Simulation summary

Within r2SCAN, ThCo2Ge2 [P4/nmm] (spins ferromagnetic) (remark: doubtful) is found to have a net magnetic moment μ of 0.13 μB/atom.

zincblende gallium(III) antimonide was studied in MACE-MPA-0 (machine-learned potential), where its modulus of rigidity (Hill average) equals 25.32 GPa, its E_Hill equals 64.81 GPa, its C11 equals 69.11 GPa, its C12 equals 39.07 GPa, its C44 equals 35.93 GPa and its Voigt-Reuss-Hill Poisson ratio ν_VRH equals 0.280. In the lab, it shows a shear modulus of 34.2 GPa (isotropic average of measured elastic constants), a Young's modulus of 76 GPa (cubic, 298 K), a C11 of 88.38 GPa, a C12 of 40.4 GPa (ZnS type, single crystal, adiabatic), a C44 of 43.2 GPa (300 K) and a Poisson's ratio of 0.248 (isotropic average of measured elastic constants).

In3Ga2As5 [I-4m2] was studied in optB88-vdW, where its volume equals 27.6 Å3/atom.

quicksilver [I4/mmm] was studied in PBE (remark: doubtful), where its volume equals 28.7 Å3/atom. Experimentally, Hg (P21/c) has a volume of 45.13 Å³/atom (diffraction).

A nanosheet of molybdenum(IV) selenide (uniaxial strain εyy = +1%, y in-plane and ⊥ shortest lattice vector) was studied in PET-OMAD-S (machine-learned potential), where its elastic strain energy equals 1.034 meV atom⁻¹ and its 2D uniaxial stress σ (positive in tension) equals 1.032 N/m.

Within LDA, molybdenum diarsenide [C2/m] (+1.8% [001]/[010] shear strain) is found to have a near-Fermi-level density of states (DOS, window half-width ≈ 0.2 eV) of 0.337 states/eV per atom, an elastic strain energy of 1.300 meV atom⁻¹ and a τ of 1.415 GPa.

ordered HfS0.25Se1.5Te0.25 [Pm] (ε_biax = +1.2% in the (001) plane) was studied in PBE+D3(BJ), where its elastic strain energy equals 2.735 meV atom⁻¹ and its avg. in-plane stress (+ = tension) equals 1.476 GPa.

A nanosheet of In6Se5S (biaxial strain ε∥ = +1%) was studied in r2SCAN, where its conduction-band effective mass equals 0.20 m₀.

Within PBEsol, Na4BN2Cl [P4/mmm] (on the lattice of Ag4BN2Cl) is found to have a computed bandgap energy of 0.83 eV.

Within rigid-ion Morse (force field), MgZnO2 [Cmmm] (started as Cmmm (form 1)) is found to have a modulus of rigidity (Hill average) of 22.38 GPa and an E_Hill of 63.26 GPa.

Within HSE06, HfWO5 [C2] is found to have a computed minimum vertical band gap of 3.770 eV.

TlGa3AlSb5 [R3m] was studied in PET-MAD-S 1.6+D3(BJ) (machine-learned potential), where its ΔEf equals -0.13 eV per atom.

Within r2SCAN, Y2Si2O7 [P21/m] is found to have a conduction-band effective mass of 0.47 m₀.

Within r2SCAN, Heusler LiPd2Ge is found to have a volume of 13.7 Å3/atom.

Ge5C7 [P3m1] (ε_biax = -3% in the (0001) plane) was studied in rVV10, where its volume equals 11.3 Å3/atom.

Ti3AlN [Pm-3m] (ε_biax = +0.75% in the (001) plane) was studied in WC, where its volume equals 13.8 Å3/atom.

Within PBEsol, CoPt [Pm-3m] is found to have a cell length a of 2.967 Å, a crystal density of 16.15 g/cm^3 and a nearest-neighbor distance averaged over all atoms of 2.570 Å. In experiments on CoPt (P4/mmm), the density is 15.5 g/cm³ (permanent magnet grade).

Within PBE, CsLaNF [R3m] is found to have a cell length a of 3.855 Å, a cell parameter along the c axis of 21.51 Å, a crystal density of 5.486 g/cm^3, a nearest-neighbor distance averaged over all atoms of 2.678 Å, a distance from lanthanum to the closest atom in its first coordination shell of 2.407 Å and a distance from La to its farthest first-shell neighbor of 2.407 Å.

A nanosheet of plumbous oxide (in-plane uniaxial ε = +3%, ⊥ shortest lattice translation, other dimensions kept constant) was studied in PBE, where its VBM depth below vacuum equals 4.44 eV.

HfZrNbN3 [I4mm] (ε_biax = +1% in the (110) plane) was studied in r2SCAN, where its cell length a equals 3.189 Å, its cell parameter along the c axis equals 13.77 Å, its crystal density equals 9.597 g/cm^3, its nearest-neighbor distance averaged over all atoms equals 2.211 Å, its distance from niobium to the closest atom in its first coordination shell equals 2.246 Å and its distance from Nb to its farthest first-shell neighbor equals 2.375 Å.

Within PBEsol, a nanosheet of Sc2SeTe2 is found to have a conduction band minimum below the vacuum level of 5.05 eV.

ordered Sc0.25Al0.75N [Cm] was studied in LDA (remark: doubtful), where its conduction-band effective mass equals 1.07 m₀.

Within WC, molybdenum monophosphide [P-6m2] is found to have a near-Fermi-level density of states (DOS, window half-width ≈ 0.2 eV) of 0.387 states/eV per atom, an average band velocity magnitude at EF of 6.258 10⁵ m/s, a polarization-averaged intraband plasma energy of 5.536 eV, a ħω_p,ab of 5.234 eV, a ħω_p,c of 6.095 eV and a (ρλ)_avg over directions of 11.06 10⁻¹⁶ Ω m².

ordered NbSe0.25Te1.75 [Pm] was studied in optB88-vdW (remark: doubtful), where its near-Fermi-level density of states (DOS, window half-width ≈ 0.4 eV) equals 0.746 states/eV per atom.